Compound & Space group & Theory & Volume in a learned potential, at its own relaxed structure [Å³ per atom] & Formation energy in a learned potential, at its own relaxed structures [eV per atom] & Energy above rivals in a learned potential, at its own relaxed structures [meV per atom] & lab value \\
\hline
In2Sn3Si2 & P1 & the learned potential PET-MAD, at its own relaxed structure and not DFT's & 28.88 & 0.059 & 59 & - \\
W7Al & P4/mmm & the learned potential PET-MAD, at its own relaxed structure and not DFT's & 15.80 & 0.046 & 81 & - \\
CuAg2P & P-1, no. 2 & the learned potential PET-MAD, at its own relaxed structure and not DFT's & 16.24 & 0.002 & 66 & - \\
Sc20Mn3Ni4 & P-6m2 & the learned potential PET-OMATPES, at its own relaxed structure and not DFT's & 20.98 & -0.172 & 9 & - \\
La3GaO6 & C2/m, no. 12 & the learned potential PET-MAD, at its own relaxed structure and not DFT's & 17.62 & -3.212 & 138 & - \\
Ba2Al2Te5 & Pbca, no. 61 & the learned potential PET-MAD, at its own relaxed structure and not DFT's & 36.05 & -1.330 & 12 & - \\
CeNb2Sb4 & P4/nmm, no. 129 & the learned potential PET-OMATPES, at its own relaxed structure and not DFT's & 24.66 & -0.406 & 239 & - \\
Rh3Si4 & Pnma, no. 62 & the learned potential PET-MAD, at its own relaxed structure and not DFT's & 14.22 & -0.741 & -7 & - \\
GaHfTaN4 & P4122 & the learned potential PET-MAD, at its own relaxed structure and not DFT's & 11.95 & -1.218 & 83 & - \\
La2BN3 & Pmmn & the learned potential PET-MAD, at its own relaxed structure and not DFT's & 15.85 & -1.496 & 89 & - \\
Ti2Zn5Si & Pbam & the learned potential PET-MAD, at its own relaxed structure and not DFT's & 14.63 & -0.236 & 109 & - \\
AgSe & P2_1/c, no. 14 & the learned potential PET-MAD, at its own relaxed structure and not DFT's & 23.72 & -0.080 & 44 & - \\
SrY2ZnO5 & Cmc2_1, no. 36 & the learned potential PET-MAD, at its own relaxed structure and not DFT's & 14.21 & -3.135 & 74 & - \\
In2Mo3O8 & P3m1, no. 156 & the learned potential PET-MAD, at its own relaxed structure and not DFT's & 16.08 & -1.878 & 59 & - \\
AuAl & Pnma, no. 62 & the learned potential PET-MAD, at its own relaxed structure and not DFT's & 17.34 & -0.400 & 1 & AuAl (phase not stated): formation enthalpy -18.5 kcal/mol (298 K) \\
lanthanum bismuthide & Fm-3m, no. 225 & the learned potential PET-MAD, at its own relaxed structure and not DFT's & 36.84 & -1.281 & -195 & formation enthalpy -53 kcal/mol, or -1.15 eV/atom (NaCl type) \\
Zr2AuIn2 & Immm & the learned potential PET-MAD, at its own relaxed structure and not DFT's & 21.60 & -0.300 & 208 & - \\
SrW2O7 & P-1, no. 2 & the learned potential PET-MAD, at its own relaxed structure and not DFT's & 16.20 & -2.580 & 86 & - \\
Ca4SnBi4 & Pa-3 & the learned potential PET-MAD, at its own relaxed structure and not DFT's & 34.33 & -0.532 & 302 & - \\
Y2MoN4 & Pnma & the learned potential PET-MAD, at its own relaxed structure and not DFT's & 15.38 & -1.448 & -93 & - \\
ZnMo2O5 & Cmcm, no. 63 & the learned potential PET-MAD, at its own relaxed structure and not DFT's & 11.87 & -1.804 & 216 & - \\
ZrSi2N4 & I-42d, no. 122 & the learned potential PET-MAD, at its own relaxed structure and not DFT's & 10.50 & -1.308 & 147 & - \\
Y2GaP3 & Pnma, no. 62 & the learned potential PET-MAD, at its own relaxed structure and not DFT's & 21.98 & -1.221 & 214 & - \\
Pt3P2 & Cm, no. 8 & the learned potential PET-MAD, at its own relaxed structure and not DFT's & 16.84 & -0.468 & 73 & - \\
Zn3Ge3N2 & P1, no. 1 & the learned potential PET-MAD, at its own relaxed structure and not DFT's & 14.93 & -0.039 & 134 & - \\
Hf2Ge & I4/mmm, no. 139 & the learned potential PET-MAD, at its own relaxed structure and not DFT's & 19.46 & -0.587 & 129 & - \\
Zr2Ta6O19 & P-3c1, no. 165 & the learned potential PET-MAD, at its own relaxed structure and not DFT's & 12.20 & -3.222 & 17 & - \\
Ag3CuPO4 & P2_1/c, no. 14 & the learned potential PET-MAD, at its own relaxed structure and not DFT's & 13.28 & -1.090 & 37 & - \\
luberoite (Pt5Se4) & - & the learned potential PET-MAD, at its own relaxed structure and not DFT's & 19.49 & -0.105 & 268 & volume 18.35 Å³/atom (diffraction), formation enthalpy -242.7 kJ/mol (monoclinic, 298 K) \\
YIrB & Pna21 & the learned potential PET-MAD, at its own relaxed structure and not DFT's & 16.21 & -0.617 & 206 & - \\
La4CuP4O & C2/m, no. 12 & the learned potential PET-MAD, at its own relaxed structure and not DFT's & 23.46 & -1.775 & 117 & - \\
ScInO3 & P6_3/mmc, no. 194 & the learned potential PET-MAD, at its own relaxed structure and not DFT's & 12.78 & -2.782 & 84 & - \\